DFT results

According to WC, rocksalt CsF (remark: without LO-TO splitting) has a highest optical phonon frequency at Γ of 112 1/cm. Measurements on CsF (Fm-3m) find a highest zone-centre phonon of 127 cm⁻¹ (film, far-infrared transmission). At the r²SCAN+rVV10 level, Bi1 Li2 Nb1 O6 in R-3, no. 148 (under biaxial strain of -3% in the (11-20) plane) (remark: without LO-TO splitting) shows a highest optical phonon frequency at Γ of 812 1/cm. According to GGA-PBE, Ge1 Nb1 O4 in Cmmm, no. 65 (remark: without LO-TO splitting) has a highest optical phonon frequency at Γ of 702 1/cm. According to GGA-PBEsol, Sn1 Th2 in I4/mcm, no. 140 (remark: without LO-TO splitting) has a highest optical phonon frequency at Γ of 169 1/cm. According to GGA-PBEsol, alpha-B6O (uniaxial strain ε = -0.8% along [1-100]) (remark: without LO-TO splitting) has a highest optical phonon frequency at Γ of 1155 1/cm. According to PET-MAD-S 1.6+D3(BJ) (machine-learned potential), InGa7Te3Se5 in P3m1 (remark: without LO-TO splitting) has a highest optical phonon frequency at Γ of 306 1/cm. According to optB88-vdW, L12 TiPt3 (remark: without LO-TO splitting) has a highest optical phonon frequency at Γ of 170 1/cm. According to PET-OMat-S+D3(BJ) (machine-learned potential), Be1 Ga2 O4 in P21/m, no. 11 (under biaxial strain of +1.2% in the (001) plane) (remark: without LO-TO splitting) has a highest optical phonon frequency at Γ of 825 1/cm. At the GGA-PBE level, wurtzite AlN in P63mc, no. 186 (uniaxial strain ε = -1% along [11-20]) (remark: without LO-TO splitting) shows a highest optical phonon frequency at Γ of 710 1/cm. In experiments on AlN (F-43m), the highest zone-centre phonon is 646 cm⁻¹ (film, infrared spectroscopic ellipsometry). At the MACE-MPA-0 (machine-learned potential) level, GaInAl2O6 in P-3m1 (remark: without LO-TO splitting) shows a highest optical phonon frequency at Γ of 704 1/cm. At the r²SCAN level, rocksalt LiCl in Fm-3m, no. 225 (under biaxial strain of +1% in the (001) plane) (remark: without LO-TO splitting) shows a highest optical phonon frequency at Γ of 212 1/cm. Experimentally, LiCl (Fm-3m) has a highest zone-centre phonon of 201 cm⁻¹ (film, far-infrared transmission). At the PET-MAD-S 1.6 (machine-learned potential) level, As8 Hf3 Si3 in Imm2, no. 44 (remark: without LO-TO splitting) shows a highest optical phonon frequency at Γ of 390 1/cm. According to PBE+D3(BJ), Br1 P1 Ti1 in P3m1, no. 156 (under biaxial strain of -1.5% in the (0001) plane) (remark: without LO-TO splitting) has a highest optical phonon frequency at Γ of 400 1/cm. At the PET-OMAD-S (machine-learned potential) level, Cd1 K2 Se4 Si1 in I-4, no. 82 (uniaxial strain ε = +1% along [110]) (remark: without LO-TO splitting) shows a highest optical phonon frequency at Γ of 408 1/cm. According to EAM (force field), L12 Pd3Au (ε_biax = +2% in the (110) plane, all other strains zero) (remark: without LO-TO splitting) has a highest optical phonon frequency at Γ of 174 1/cm. According to GGA-PBE, CdZnTe2 in R3m (at 1 GPa) (remark: without LO-TO splitting) has a highest optical phonon frequency at Γ of 170 1/cm.